Simulation summary

Q: What does r2SCAN give for K3AgO2 (Ibam)?
A: The ΔEf is -1.1 eV per atom.

Q: What does r²SCAN+U give for Bi2CoO6 (P42/mnm)?
A: The magnetic moment is 0.0 μ_B/atom.

Task: estimate the HSE06+D3 result for iridium sesquiselenide (Pbcn) (spin polarization neglected).
Answer: average volume per atom 18 Å^3/atom

Task: estimate the r2SCAN result for LaVOSe2 (C2/m).
Answer: ΔEf -2.2 eV per atom

Experiment gives LaSF (P4/nmm) a volume of 18.96 Å³/atom (diffraction).
Task: estimate the r²SCAN+rVV10 result for lanthanum sulfofluoride (P4/nmm).
Answer: average volume per atom 19 Å^3/atom

Q: What does r2SCAN give for Br6 Re1 V1 (R3)?
A: The r²SCAN-calculated μ_0M_s is 0.00 T.

Task: estimate the r2SCAN result for Co2 La9 N9 (I4/mmm).
Answer: magnetic moment 0.0 μ_B/atom

Q: What does r2SCAN give for B1 In1 Mn3 (Pm3̄m)?
A: The magnetic moment is 2.0 μ_B/atom.